Calculated properties

Formula & Space group & System & experiment & Theory & Remark & Result \\
\hline
ordered Sn₀.₅Ge₀.₂₅Si₀.₂₅O₂ & Imm2, No. 44 & - & - & DFT (PBEsol) & - & computed band-gap energy 1.68 eV \\
α-germanium(II) sulfide & - & nanosheet, 3 ML & GeS (Pnma): electron affinity 4.11 eV (photoemission ionisation energy minus band gap) & HSE06@PBE & - & conduction band minimum below the vacuum level 3.29 eV \\
PtHfSi & Pnma, No. 62 & (010) surface, 3.9 Å thick & - & DFT (PBEsol) & - & electron work function 4.52 eV \\
Cs2BrCl & R-3m & (11-20) surface, 7.5 Å film & - & LAK & - & conduction band minimum below the vacuum level 1.26 eV \\
ordered Ge₀.₇₅Sn₀.₂₅ & P3m1, No. 156 & neutral vacancy on the Sn sublattice (site 2 of 2), 32-atom supercell, Ge-rich conditions & - & DFT (r2SCAN) & doubtful: it includes the strain energy of another functional's geometry & formation enthalpy 1.39 eV \\
PdCo & P6̄m2, No. 187 & - & - & DFT (PBEsol) & - & V/N 12.8 Å3/atom \\
Mg3Sn & P63/mmc & neutral Mg interstitial, 24-atom cell, Sn-rich & - & DFT (PBEsol) & - & formation enthalpy 1.84 eV \\
PbSn4Se5 & I4/mmm & - & - & DFT (PBE) & - & modulus of rigidity (Hill average) 28.14 GPa; modulus of elasticity (Hill average) 70.64 GPa; elastic stiffness constant C11 84.22 GPa; elastic stiffness constant C12 48.44 GPa; elastic stiffness constant C13 11.56 GPa \\